Simulation summary

K<sub>3</sub>InP<sub>2</sub> (Ibam) by r2SCAN+rVV10 → atomic volume 30.8 Å3/atom
LiCu5AgBe3 (P4mm) by DFT-r2SCAN → atomic volume 11.2 Å3/atom
LaVO<sub>2</sub>F (Pnma) by r2SCAN+U → atomic volume 13.3 Å3/atom
MgP<sub>2</sub>N<sub>4</sub> (R-3) by DFT-r2SCAN → atomic volume 10.7 Å3/atom
MgIn<sub>4</sub>P<sub>4</sub>Te (R3m) by r2SCAN+rVV10 → atomic volume 26.8 Å3/atom
Dy2S3 (Pnma) by DFT-r2SCAN → atomic volume 21.5 Å3/atom [expt.: volume = 21.40 Å³/atom (diffraction)]
LaAg<sub>3</sub>O<sub>6</sub> (C2/m) by DFT-r2SCAN → atomic volume 14.5 Å3/atom
Ca<sub>5</sub>Ir<sub>3</sub>O<sub>12</sub> (P-62m) by DFT-r2SCAN → atomic volume 12.2 Å3/atom
CsAgIn2Te4 (C2/c) by r2SCAN+rVV10 → atomic volume 38.2 Å3/atom
Nd2BiO2 (I4/mmm) by r2SCAN+rVV10 → atomic volume 22.1 Å3/atom
Sr<sub>3</sub>Ni<sub>2</sub>O<sub>6</sub> (I4/mmm) by DFT-r2SCAN → atomic volume 13.1 Å3/atom
HfTaN<sub>3</sub> (R-3) by HSE06+D3 → atomic volume 11.7 Å3/atom
SOF2 (P21/c) by HSE06+D3 → atomic volume 17.0 Å3/atom
WRe<sub>2</sub>N (P-6m2) by DFT-r2SCAN → atomic volume 12.5 Å3/atom
orthorhombic YFeO<sub>3</sub> (Pnma) by r2SCAN+U → atomic volume 11.3 Å3/atom [expt.: volume = 11.19 Å³/atom (diffraction)]
NaBa<sub>2</sub>SiO<sub>4</sub>F (I4/mcm) by DFT-r2SCAN → atomic volume 16.3 Å3/atom
HgGa<sub>2</sub>SiAs<sub>4</sub> (I-42m) by r2SCAN+rVV10 → atomic volume 23.1 Å3/atom
ordered GeSe<sub>0.5</sub>S<sub>0.5</sub> (Pmn2<sub>1</sub>) by r2SCAN+D4 → atomic volume 22.6 Å3/atom
LiGaSi<sub>2</sub>As<sub>4</sub> (I-42m) by DFT-HSE06 → atomic volume 21.4 Å3/atom
Au<sub>2</sub>SbAsTe<sub>2</sub> (P2<sub>1</sub>/c) by r2SCAN+rVV10 → atomic volume 26.1 Å3/atom
Hf<sub>3</sub>Be<sub>2</sub>C<sub>4</sub> (Pnnm) by DFT-r2SCAN → atomic volume 11.2 Å3/atom
Cu<sub>2</sub>TiO<sub>4</sub> (I4<sub>1</sub>/amd) by r2SCAN+U → atomic volume 11.2 Å3/atom
Na<sub>4</sub>Li<sub>2</sub>GeSbS<sub>2</sub> (Pm) by vdW-DF3-opt2 → atomic volume 21.9 Å3/atom
YGaC (Cmcm) by vdW-DF-cx → atomic volume 15.7 Å3/atom
Ba<sub>3</sub>IrN<sub>3</sub> (P6<sub>3</sub>/m) by DFT-r2SCAN → atomic volume 22.9 Å3/atom
AsP (Cmc21) by r2SCAN+D4 → atomic volume 21.7 Å3/atom
CdBe<sub>4</sub>Te<sub>5</sub> (I-4) by r2SCAN+rVV10 → atomic volume 24.6 Å3/atom
Ga<sub>4</sub>Hf<sub>4</sub>N<sub>4</sub>S<sub>3</sub> (P-3m1) by r2SCAN+rVV10 → atomic volume 16.2 Å3/atom
ordered CaPbZr<sub>0.5</sub>Ti<sub>1.5</sub>O<sub>6</sub> (P1) by r2SCANh → atomic volume 12.3 Å3/atom
Ni<sub>3</sub>In<sub>2</sub>Ga (P-6m2) by DFT-r2SCAN → atomic volume 15.9 Å3/atom
CsRb2VTe4 (Pnma) by r2SCAN+rVV10 → atomic volume 41.0 Å3/atom
SnGe6Si (I-42m) by DFT-r2SCAN → atomic volume 23.8 Å3/atom